Computed values

| Compound | Space group | Theory | Remark | Bulk modulus [GPa] | measured |
|---|---|---|---|---|---|
| zinc-blende GaSb | - | HSEsol | - | 58 | bulk modulus 56.35 GPa (zincblende, single crystal, 300 K) |
| monoclinic PbCrO4 | - | PBE+D3 | D3 may have made this false | 42 | bulk modulus 57 GPa (powder, 295 K, X-ray diffraction in a diamond cell) |
| szomolnokite (FeSO4·H2O) | C2/c | r2SCAN+D3, Reuss's bound, as under hydrostatic pressure | D3 may have made this false | 51 | bulk modulus 45.2 GPa (high-pressure XRD) |
| Er | P63/mmc | optB86b-vdW | - | 47 | bulk modulus 41.1 GPa (298 K, isothermal) |
| rhombohedral CoCO3 | R-3c, rhombohedral | optB88-vdW | - | 127 | bulk modulus 125 GPa (calcite structure, powder, 300 K, high-pressure energy-dispersive XRD) |
| orthorhombic BaV2O6·H2O | P212121, orthorhombic | RPBE | it relaxed far from the starting structure | 15 | - |
| cubic Ni | Fm-3m, cubic | BEEF-vdW | - | 182 | bulk modulus 186 GPa |
| cubic Fe3Si | Fm-3m, cubic | DFT-HSE06 | - | 127 | - |